Computed values

With r2SCAN, we obtain for Pb2SrC3O9 (#5) a volume of 14.3 Å³/atom.

Calculations on L12 Fe3Al (Pm-3m) with SevenNet-l3i5 (machine-learned potential) yield a volume of 12.1 Å³/atom.

Calculations on Bi2SSeTe (#11) with r2SCAN+D3(BJ) yield a volume of 30.6 Å³/atom.

Calculations on Cu3Co4Fe (#47) with PBEsol yield a volume of 10.9 Å³/atom.

With r2SCAN, we obtain for BiPd12Sc2Sb (#139) a volume of 16.2 Å³/atom.

With PET-OMat-S (machine-learned potential), we obtain for PbCdRb2 (#63) a volume of 45.2 Å³/atom.

With LDA, we obtain for BaO3 (Aea2) a volume of 15.7 Å³/atom.

Calculations on Hg4MgSTe4 (#44) with PET-OMat-S (machine-learned potential) yield a volume of 34.0 Å³/atom.

Calculations on Co6NiMnB4 (#38) with PBEsol yield a volume of 8.4 Å³/atom.

With PBEsol, we obtain for MgLa2 (Cmcm) a volume of 31.6 Å³/atom.

With MACE-MPA-0 (machine-learned potential), we obtain for AuNaSe2 (#14) a volume of 25.6 Å³/atom. Experiment gives it a volume of 23.74 Å³/atom (diffraction).

Calculations on Be2Mg5ZnS8 (C2) with PBEsol (remark: doubtful: it relaxed to a cell whose proportions differ from the given one's by over 8%) yield a volume of 19.7 Å³/atom.

Calculations on Co3PtPd (R3m) with PBEsol yield a volume of 12.5 Å³/atom.

With r2SCAN, we obtain for δ-WN (P-6m2) a volume of 10.2 Å³/atom. Experiment gives WN (P-6m2) a volume of 10.23 Å³/atom (diffraction).

Calculations on ScAsS4 (#2) with HSE06+D3 yield a volume of 23.4 Å³/atom.

With BEEF-vdW, we obtain for Bi2CuKCs4 (#166) a volume of 49.8 Å³/atom.